Ta2RuFeO8 (Imm2) by r2SCAN+U → E_f -2.4 eV per atom
sodium hydrogen difluoride (P63/mmc) by optB86b-vdW → E_f -2.1 eV per atom [measured: NaHF2 (R-3m): formation enthalpy -920.5 kJ/mol (298.15 K, evaluated thermochemical table)]
Nb3S7 (P-6) by r2SCAN meta-GGA → E_f -0.9 eV per atom
OsGaSr2O6 (P4/mmm) by r2SCAN meta-GGA → E_f -2.3 eV per atom
CaBaSiO4 (P3m1) by DFT (PBE) → E_f -3.0 eV per atom
AuYTe2 (P3m1) by r2SCAN+rVV10 → E_f -1.0 eV per atom
AlBe2Sr2LiO6 (P-3m1) by r2SCAN meta-GGA → E_f -2.8 eV per atom
TiCCl4F4 (P-1) by r2SCAN+D4 → E_f -1.9 eV per atom